Benchmark for α-GeTe (R3m)

Longitudinal speed of sound. Calculations give 3.733 km/s with PBEsol, 3.067 km/s with PET-OMat-S (machine-learned potential), 3.26 km/s with PET-MAD-S 1.6 (machine-learned potential), 4.189 km/s with vdW-DF-cx, 3.467 km/s with PET-OMAD-S (machine-learned potential), 3.503 km/s with r²SCAN+rVV10, 2.932 km/s with RPBE, 3.321 km/s with PBE, 3.301 km/s with rVV10, 3.349 km/s with optB88-vdW, 3.262 km/s with r2SCAN, 3.831 km/s with LDA, 3.321 km/s with PW91 and 2.957 km/s with MACE-MPA-0 (machine-learned potential). In the lab it is 3.3 km/s (polycrystal, resonant ultrasound spectroscopy) and 2.98 km/s (polycrystal, 300 K, resonant ultrasound).

Bulk modulus. Calculations give 31.01 GPa with PET-MAD-S 1.6 (machine-learned potential), 34.43 GPa with optB88-vdW, 40.05 GPa with PET-OMAD-S (machine-learned potential), 30.95 GPa with MACE-MPA-0 (machine-learned potential), 33.32 GPa with PW91, 54.52 GPa with WC, 32.95 GPa with PBE, 23.92 GPa with RPBE, 47.53 GPa with LDA, 44.23 GPa with PBEsol, 33.32 GPa with rVV10, 35 GPa with HSE06, 32 GPa with r2SCAN and 29.27 GPa with PET-OMat-S (machine-learned potential). Experiment gives 49.9 GPa and 36.7 GPa (resonant ultrasound spectroscopy at room temperature).

Debye temperature. Calculations give 214.9 K with optB88-vdW, 174.1 K with MACE-MPA-0 (machine-learned potential), 217.1 K with PW91, 196.8 K with PET-OMat-S (machine-learned potential), 207.4 K with rVV10, 236.2 K with r²SCAN+rVV10, 229.8 K with PET-OMAD-S (machine-learned potential), 273.4 K with vdW-DF-cx, 218.6 K with PET-MAD-S 1.6 (machine-learned potential), 216.8 K with r2SCAN, 218.2 K with PBE, 261.2 K with LDA, 191.7 K with RPBE and 253.4 K with PBEsol. Measurements give 166 K (calorimetric, from liquid-helium-range heat capacity) and 215.3 K (rhombohedral, ceramic, 300 K, from elastic constants, derived from ultrasonic sound velocities).